{"formula": "Ga5P3As2", "sg": "C2", "xc": "HSE06@PBE", "calculated bandgap [eV]": 2.09, "observed": "GaAs0.4P0.6 (alloy, F-43m): band gap 2.1 eV (300 K)"}
{"formula": "WSi₂C₃", "sg": "Cmc2₁, orthorhombic", "xc": "PBEsol", "calculated bandgap [eV]": 0.00}
{"formula": "ordered GaTe₀.₆₂₅Se₀.₃₇₅", "sg": "Pm, monoclinic", "case": "Pm-type order, 53% pairs of dissimilar atoms", "xc": "rev-vdW-DF2", "calculated bandgap [eV]": 0.29}
{"formula": "ordered BeAl₀.₅Ga₀.₅SiAs₃", "sg": "P1, triclinic", "xc": "HSE06", "calculated bandgap [eV]": 1.67}